DFT results

| crystal | symmetry | case | expt. | theory | volume [Å³/atom] |
|---|---|---|---|---|---|
| rhombohedral Ca1 Nb1 O6 Sc2 | R32, rhombohedral | - | - | SevenNet-l3i5 (machine-learned potential) | 12.7 |
| monoclinic Ge2 Si2 Ti1 Zr1 | P2, monoclinic | - | - | r²SCAN | 16.2 |
| 3R-MoSe2 | - | -1.5% (0001) biaxial strain | - | PBE+D3(BJ) | 19.3 |
| tetragonal O8 Rb3 Ta1 | I-42m, tetragonal | -1.2% uniaxial strain parallel to [100] | unstrained O8 Rb3 Ta1 (I-42m): volume = 16.76 Å³/atom (diffraction) | LDA | 15.2 |
| YAP (YAlO3) | - | - | YAlO3 (P63/mmc): volume = 12.34 Å³/atom (diffraction) | r²SCAN | 10.2 |
| trigonal Nb2 S8 Sn1 Zr1 | P3m1, trigonal | +1.6% (0001) biaxial strain | - | PBE+D3(BJ) | 20.7 |
| hexagonal Ge3 N4 | P6_3/m, hexagonal | under 20 GPa pressure | - | PBEsol | 11.3 |
| hexagonal C1 Si1 | P6_3/mmc, hexagonal | +2% uniaxial strain parallel to [11-20] | unstrained C1 Si1 (24-layer polytype, R3m): volume = 10.37 Å³/atom (diffraction) | non-SCC DFTB (tight binding) | 11.6 |
| rhombohedral Al2 Cu2 Pt1 | R3m, rhombohedral | - | - | SevenNet-l3i5 (machine-learned potential) | 14.1 |
| monoclinic Al5 Ga1 P6 | Cm, monoclinic | - | - | GFN1-xTB (tight binding) | 21.6 |
| cubic Al1 Li2 Pd1 | F-43m, cubic | - | volume = 13.72 Å³/atom (diffraction) | PBE | 14.3 |
| rhombohedral ordered Sc0.5In0.5N | R-3m, rhombohedral | under 6 GPa pressure | - | r²SCAN | 11.7 |
| body-centered cubic Ag | - | - | Ag (Fm-3m): volume = 16.87 Å³/atom (diffraction) | MS2 | 16.9 |
| tetragonal F1 H1 V2 | P-4m2, tetragonal | - | - | PBE | 10.4 |
| tetragonal Co3 Nb2 Ru3 | P-4m2, tetragonal | - | - | r²SCAN | 13.2 |
| MgCdSeTe | P3m1 | - | - | PBEsol | 30.5 |
| trigonal Mg2 Se2 Sn1 Te1 | P3m1, trigonal | under 1.5 GPa pressure | - | vdW-DF2 | 26.8 |
| NbW2 | I4/mmm | -0.8% biaxial strain in the (001) plane | - | PET-MAD-S 1.6 (machine-learned potential) | 16.5 |
| HfAs | Fm-3m | - | - | r²SCAN | 19.6 |
| CsTlBr3 | Fm-3m | - | - | PBEsol | 38.3 |
| trigonal Cs1 F6 Hf1 Tl1 | P3m1, trigonal | - | - | WC | 17.5 |
| monoclinic In1 N4 Y3 | C2/m, monoclinic | C2/m-ordered, unlike-pair fraction 42% | - | r²SCAN | 14.2 |
| CsSnI2Br | P4/mmm | +0.8% biaxial strain in the (001) plane | - | PBE | 47.6 |
| trigonal Hg1 S1 Se1 Zn1 | P3m1, trigonal | -1% (11-20) biaxial strain | - | PET-MAD-S 1.6 (machine-learned potential) | 24.1 |
| Ti | Fm-3m | +1.6% uniaxial strain along [110] | unstrained Ti (P63/mmc): volume = 17.66 Å³/atom (diffraction) | spline MEAM (force field) | 17.9 |
| hexagonal Mo1 N2 V1 | P-6m2, hexagonal | - | - | PBEsol | 9.1 |
| hexagonal Al1 B5 N6 | P-6m2, hexagonal | under 0.5 GPa pressure | - | LDA | 9.4 |
| rhombohedral Co1 Ni1 Si4 | R-3m, rhombohedral | -1.6% (0001) biaxial strain | - | PBEsol | 12.4 |
| orthorhombic Hf1 O3 Sr1 | Cmcm, orthorhombic | - | - | PBEsol | 13.4 |
| cassiterite (SnO2) | - | - | volume = 11.97 Å³/atom (diffraction) | PW91 | 13.0 |
| B2 TiPd | - | - | volume = 16.08 Å³/atom (diffraction) | EAM (force field) | 16.8 |
| monoclinic Hf1 O4 Si1 | C2/c, monoclinic | - | Hf1 O4 Si1 (I41/amd): volume = 10.73 Å³/atom (diffraction) | PBEsol | 18.6 |